First-principles data

At the PET-OMat-S (machine-learned potential) level, MnFe<sub>2</sub>Al<sub>3</sub> (Cmmm) shows a volume of 12 Å³ per atom.
At the GFN1-xTB (tight binding) level, Nb10Cr (C2/m) shows a volume of 18 Å³ per atom.
At the SevenNet-0 (machine-learned potential) level, Cr<sub>2</sub>Ir<sub>3</sub>Cu (P4/mmm) shows a volume of 13 Å³ per atom.
At the MS0 level, CsRbNiC<sub>2</sub> (P-6m2) shows a volume of 26 Å³ per atom.
At the PBEsol level, Co<sub>2</sub>AlSi<sub>2</sub> (P-3m1) shows a volume of 12 Å³ per atom.
At the PBEsol level, HfPtGe (P6<sub>3</sub>mc) shows a volume of 17 Å³ per atom.
At the PBEsol level, Li<sub>7</sub>TaO<sub>6</sub> (R3) (+0.5% biaxial strain parallel to (10-10)) shows a volume of 9 Å³ per atom.
At the r²SCAN level, Zr<sub>3</sub>W<sub>3</sub>C<sub>5</sub> (Cm) shows a volume of 13 Å³ per atom.
At the r²SCAN+D3(BJ) level, CBrN (P4/nmm) (at 1.5 GPa) shows a volume of 20 Å³ per atom.
According to LDA, NiBr<sub>2</sub> (Pa-3) (remark: not the ground state; doubtful) has a volume of 18 Å³ per atom. Measurements on NiBr2 (R-3m) find a volume of 24.21 Å³/atom (diffraction).
According to SevenNet-l3i5 (machine-learned potential), Ti<sub>4</sub>CdSb (P-6m2) has a volume of 18 Å³ per atom.
At the PET-OMat-S (machine-learned potential) level, ordered Hg<sub>0.75</sub>Zn<sub>0.25</sub>S (Amm2) (ordered, space group Ima2) shows a volume of 25 Å³ per atom.
At the HSE06 level, tetragonal YC<sub>2</sub> (I4/mmm) (under uniaxial strain of +2% in the [110] direction) shows a volume of 14 Å³ per atom. Measurements on unstrained YC2 (I4/mmm) find a volume of 13.95 Å³/atom (diffraction).
According to PBEsol, Zr<sub>3</sub>CO (R-3) has a volume of 15 Å³ per atom.
At the r²SCAN level, Ti3SiB (Cmcm) (at 2 GPa) shows a volume of 14 Å³ per atom.
At the r²SCAN+D3(BJ) level, Zr<sub>4</sub>SnS<sub>10</sub> (C2/m) shows a volume of 23 Å³ per atom.
According to PBEsol, ordered Mg<sub>0.6</sub>Zn<sub>0.4</sub>Se<sub>0.4</sub>Te<sub>0.6</sub> (Imm2) has a volume of 28 Å³ per atom.
At the EAM (force field) level, Co<sub>4</sub>Ni<sub>3</sub>Pd (P-6m2) shows a volume of 12 Å³ per atom.
At the EAM (force field) level, CoPdNi (Imm2) (-0.8% biaxial strain parallel to (001)) shows a volume of 12 Å³ per atom.
At the GAM level, Sn5S2Se2Te (R3m) (+1.6% biaxial strain in the (10-10) plane) shows a volume of 34 Å³ per atom.
According to rev-vdW-DF2, PbSnTe2 (P-1) has a volume of 33 Å³ per atom.
At the r²SCAN level, Ta<sub>2</sub>Nb<sub>2</sub>VC<sub>5</sub> (R3m) (-0.75% biaxial strain parallel to (0001)) shows a volume of 11 Å³ per atom.
According to MACE-MPA-0 (machine-learned potential), NiTi<sub>2</sub>S<sub>4</sub> (C2/m) has a volume of 16 Å³ per atom.
At the PBEsol level, BaPdRhGe<sub>2</sub> (F222) (at 1 GPa) shows a volume of 21 Å³ per atom.